| Crystal | Symmetry | System | Functional | Cell volume per atom [A^3/atom] | lab value |
|---|---|---|---|---|---|
| SnTl<sub>2</sub>Sb<sub>2</sub>Se<sub>6</sub> | P-31m | spin-restricted | r²SCAN+rVV10 | 29.4 | - |
| Cu<sub>2</sub>SrO<sub>2</sub> | I4<sub>1</sub>/amd | - | r²SCANh | 14.6 | - |
| CoTeO<sub>4</sub> | P2<sub>1</sub>/c | - | r²SCAN | 11.1 | - |
| AlNaSiO<sub>4</sub> | P2<sub>1</sub>/m | - | r²SCAN | 10.4 | AlNaSiO4 (P32): volume = 13.44 Å³/atom (300 K, diffraction) |
| NdRhIn$_2$ | No. 63 | - | GGA-PBEsol | 21.9 | - |
| Cr<sub>3</sub>Fe<sub>2</sub>MgO<sub>8</sub> | R3m | - | r²SCAN+U | 10.6 | - |
| Pt<sub>4</sub>V | I4/m | - | r²SCAN | 14.8 | - |
| SrFeSbO5 | C2/c | - | r²SCAN+U | 13.7 | - |
| Rb<sub>6</sub>Li<sub>2</sub>MnW<sub>6</sub>O<sub>24</sub>·12H<sub>2</sub>O | R-3m | - | r²SCAN+U+rVV10 | 11.8 | - |
| SnMg<sub>2</sub>GeP<sub>4</sub> | I-4 | - | r²SCAN | 23.5 | - |
| In<sub>2</sub>AgAsSe<sub>2</sub> | I-4m2 | - | r²SCAN+rVV10 | 27.8 | - |
| AgMnAs2O7 | C2 | - | r²SCAN+U | 12.6 | - |